Simulation summary

At the DFT-PBEsol level, orthorhombic Al3Ru6TaZr2 (Cmmm, #65) shows an atomic volume of 14.8 A^3/atom.
According to DFT-PBEsol, SnGe3S2Se2 (R3m) (-0.5% biaxial strain in the (0001) plane) has an atomic volume of 21.6 A^3/atom.
According to DFT-PBEsol, monoclinic ScYO4 (Cm, #8) (at 6 GPa) has an atomic volume of 11.2 A^3/atom.
According to Stillinger-Weber (force field), Hg3Cd5S5Se3 (P3m1) has an atomic volume of 26.0 A^3/atom.
At the DFT (LDA) level, tetragonal TiHfC2 (P4/mmm, #123) shows an atomic volume of 10.9 A^3/atom.
At the DFT-r2SCAN level, ScPt2Zn3 (P6/mmm) shows an atomic volume of 16.1 A^3/atom.
Experimentally, BeSiN2 (Pna21) has a volume of 8.36 Å³/atom (diffraction). At the DFT (LDA) level, chalcopyrite BeSiN2 shows an atomic volume of 8.2 A^3/atom.
According to EAM (force field), trigonal Al9CuAg2 (P-3m1, #164) has an atomic volume of 16.3 A^3/atom.